Crystal & Space group & System & Theory & Calculated E_gap [eV] & lab value \\
\hline
Al4Cu4WCr3 & I4mm & - & hybrid DFT (HSE06) & 0.00 & - \\
ordered Sn0.25Ge0.75S & Pm & (001) in-plane biaxial strain of -1.2% & GW (G0W0 from HSE06) & 1.42 & Sn0.25Ge0.75S (Pnma): band gap 1.4 eV (nanostructure, diffuse reflectance) \\
Al4NP2As & Pm & - & hybrid DFT (HSE06) & 0.53 & - \\
CdI2-type silicon disulfide & - & pressurized to 1.5 GPa & DD-RSH-CAM & 2.33 & - \\
Zn5CdMgS7 & R3m & - & DFT (r2SCAN) & 2.33 & - \\
BaPbF6 (barium hexafluoroplumbate) & R-3m & - & hybrid DFT (HSE06) & 5.31 & - \\
Li3ClBr2 & Imm2 & - & CAM-B3LYP & 9.16 & - \\
ScY3O6 & R-3 & - & hybrid DFT (HSE06) & 6.22 & - \\
SnGe2SeTe2 & Cm & - & HISS & 0.78 & - \\
Ge2C3 & Imma & - & hybrid DFT (HSE06) & 0.00 & - \\
PdScAs & F-43m & - & hybrid DFT (HSE06) & 0.79 & - \\
BeLiAs & P63mc & - & DFT-PBEsol & 1.29 & - \\
CoVSi & F-43m & (001) in-plane biaxial strain of +1.6% & DD-RSH-CAM & 1.20 & - \\
Zn3CdMgSe5 & R3m & using the MgCdZn3S5 cell parameters & BLYP & 1.27 & - \\
Ga4Se3S5 & P1 & - & GLLB-SC & 1.97 & - \\
IrCo2Si3 & P4/mmm & - & hybrid DFT (HSE06) & 0.00 & - \\